Calculated properties

Within r²SCAN, In4AsN3 in Cm is found to have a volume of 18.4 Å3/atom. Within PET-OMat-S (machine-learned potential), ZrSiC2 in P63mc (-2% biaxial strain in the (10-10) plane) is found to have a volume of 13.3 Å3/atom. α-CsCl in Pm-3m (-0.75% biaxial strain in the (111) plane) was studied in PET-MAD-S 1.6 (machine-learned potential), where its volume equals 35.0 Å3/atom. Measurements on unstrained CsCl (Pm-3m) find a volume of 35.04 Å³/atom (diffraction). Within rev-vdW-DF2, Ge₃O₈Sn₅ in Cm, no. 8 is found to have a volume of 16.9 Å3/atom. GeSb2S4 in R-3m was studied in rVV10, where its volume equals 23.4 Å3/atom. TiV2NbO8 in Cmm2 was studied in PET-OMat-S (machine-learned potential), where its volume equals 11.1 Å3/atom. Within PBE+D3(BJ), GaIn₃Se₂Te₂ in P3m1, no. 156 ((0001) plane strained biaxially by +1%) is found to have a volume of 31.0 Å3/atom. Ge2As2STe4 in Cm was studied in PBEsol, where its volume equals 26.2 Å3/atom. S₈Sn₃Zr in P3̄m1, no. 164 was studied in rVV10, where its volume equals 23.5 Å3/atom. InAlPAs in R3m was studied in PBE+D3, where its volume equals 24.4 Å3/atom. Within PBEsol+D3, CdZn3O4 in Cm (+3.6% biaxial strain in the (001) plane) is found to have a volume of 12.9 Å3/atom. CSi₂ in P3̄m1, no. 164 ([112̄0] axis strained uniaxially by +0.75%) was studied in GFN1-xTB (tight binding) (remark: doubtful: it relaxed to a cell whose proportions differ from the given one's by over 8%), where its volume equals 14.6 Å3/atom. KLaO₆SrTe in F4̄3m, no. 216 was studied in SevenNet-0 (machine-learned potential), where its volume equals 15.5 Å3/atom. Ba₂LaO₆Ta in R3̄, no. 148 was studied in r²SCAN, where its volume equals 16.2 Å3/atom. Within PBE+D3(BJ), Se₆Te₂VW₃ in P3m1, no. 156 is found to have a volume of 20.8 Å3/atom. Within PET-MAD-S 1.6 (machine-learned potential), N₃Nb₅V in Cm, no. 8 ((001) plane strained biaxially by -0.75%) is found to have a volume of 12.9 Å3/atom. Within PBE+D3(BJ), O₃ScY in P3m1, no. 156 is found to have a volume of 12.3 Å3/atom. Within PBEsol, CaFe₂OS₂ in Pmmn, no. 59 is found to have a volume of 16.5 Å3/atom. Within PBEsol, O₄SiZr in P6₃mc, no. 186 is found to have a volume of 23.3 Å3/atom. As measured, O4SiZr (I41/amd) has a volume of 10.95 Å³/atom (diffraction). Within LDA, TiW in P21/m is found to have a volume of 15.4 Å3/atom. Within PBE, Pt₂Si in P6₃/mmc, no. 194 is found to have a volume of 15.2 Å3/atom. Measurements on Pt2Si (I4/mmm) find a volume of 15.49 Å³/atom (diffraction). SnSiTe in P4/nmm was studied in r2SCAN+rVV10, where its volume equals 25.0 Å3/atom. Within PET-OMat-S (machine-learned potential), VMnAl2B2 in Amm2 (+1% biaxial strain in the (001) plane) is found to have a volume of 10.7 Å3/atom. Pb4Se3Te in Imm2 was studied in PBEsol, where its volume equals 36.6 Å3/atom.